Calculated properties

Crystal & Space group & Case & Theory & Remark & Result & measured \\
\hline
Ti$_{2}$AuNiCu$_{2}$In$_{2}$ & P-4m2 & - & optPBE-vdW & - & volume 16.1 Å³/atom & - \\
hafnium zirconium tantalum sulfide (HfZrTaS$_{6}$) & - & 2D form, biaxial in-plane strain ε = +1.2% & r2SCAN & doubtful & work function 5.24 eV & - \\
Na3SbO4 & I-43m & - & SevenNet-l3i5+D3(BJ) (machine-learned potential) & - & volume 13.3 Å³/atom & Na3SbO4 (P2/c): volume = 12.21 Å³/atom (diffraction) \\
Ru-Ni compound Ru$_{5}$Ni$_{3}$ & Cmmm & in the Co$_{5}$Ni$_{3}$ lattice & r2SCAN & - & density of states within about 0.2 eV of the Fermi level 0.984 states/eV per atom & - \\
SrSi2-type BaSi$_{2}$ & - & -0.75% (001) biaxial strain & r2SCAN & - & energy relative to the unstrained cell 0.980 meV/atom; mean in-plane stress, positive in tension -0.776 GPa & - \\
Zn$_{2}$Sn$_{2}$As$_{3}$P & C2 & - & r2SCAN & - & mean distance from the Sn site to its 4 nearest neighbours 2.598 Å & - \\
HfTiSe4 & C2/m & - & BEEF-vdW & - & density of states within about 0.2 eV of the Fermi level 0.173 states/eV per atom & - \\
tin zinc telluride (Sn$_{4}$ZnTe$_{5}$) & R-3m & - & PET-OMat-S (machine-learned potential) & - & lowest optical phonon at the zone centre (negative if imaginary) -31.72 cm⁻¹ & - \\
hexagonal InGaO$_{3}$ & P6$_{3}$/mmc & [11-20]–[0001] shear strain: +1.12% & PET-OMAD-S (machine-learned potential) & - & energy relative to the unstrained cell 0.400 meV/atom; shear stress 0.998 GPa & - \\
SiGe$_{3}$N$_{4}$O$_{2}$ & P1 & - & LDA & doubtful: it includes the strain energy of another functional's geometry & formation energy -1.14 eV/atom & - \\
Mo-Ir-Pt-Al compound Mo$_{3}$IrPtAl$_{3}$ & P3 & P3 ordered phase, 50% dissimilar pairs & r2SCAN & - & density 10.45 g/cm³; mean distance to the nearest neighbour 2.520 Å; lattice constant a 6.928 Å; lattice constant c 8.674 Å & - \\
tantalum niobium nitride (Ta$_{3}$NbN$_{5}$) & Cm & - & MACE-MPA-0 (machine-learned potential) & - & formation energy -1.10 eV/atom & - \\
Cu2As2SeS & Pc & - & r2SCAN+D3(BJ) & - & density of states within about 0.4 eV of the Fermi level 0.420 states/eV per atom & - \\
CaPd$_{2}$SiP & I4mm & +1% [100] uniaxial strain, lateral dimensions fixed & MS0 & - & theoretical band gap 0.00 eV & - \\
yttrium tungsten oxide (Y$_{6}$WO$_{12}$) & R-3 & - & DD-RSH-CAM & - & theoretical smallest direct gap 5.581 eV; median energy of the optical transitions 11.45 eV & - \\
C$_{6}$H$_{11}$NO$_{5}$ & P1 & - & HSE06+D3(BJ) & - & theoretical band gap 6.62 eV & - \\
ZrV$_{2}$SeS$_{5}$ & Cm & - & LDA & - & net magnetic moment 0.20 μB/atom & - \\
Pd4ZnO8 & R-3m & - & WC & - & density of states within about 0.4 eV of the Fermi level 0.527 states/eV per atom & - \\
Rb2HgSnSe4 & I-42m & - & SevenNet-l3i5 (machine-learned potential) & without LO-TO splitting & highest zone-center phonon frequency 211 cm-1 & - \\
yttrium indium nitride (YInN$_{2}$) & C2/m & - & SevenNet-l3i5+D3(BJ) (machine-learned potential) & - & lowest optical phonon at the zone centre (negative if imaginary) 114.4 cm⁻¹ & - \\
NaScW2O8 & P-3m1 & - & LDA & - & theoretical smallest direct gap 4.097 eV & - \\
W-Ru-Al compound W$_{4}$Ru$_{3}$Al & Pmmm & - & r2SCAN & - & volume 15.0 Å³/atom & - \\
PdNi$_{5}$Te$_{6}$Se$_{2}$ & R3m & at 2 gigapascals & PBEsol & - & density of states within about 0.4 eV of the Fermi level 0.586 states/eV per atom & - \\
Ta-Pb compound Ta$_{3}$Pb & I-42m & - & HISS & - & volume 19.7 Å³/atom & - \\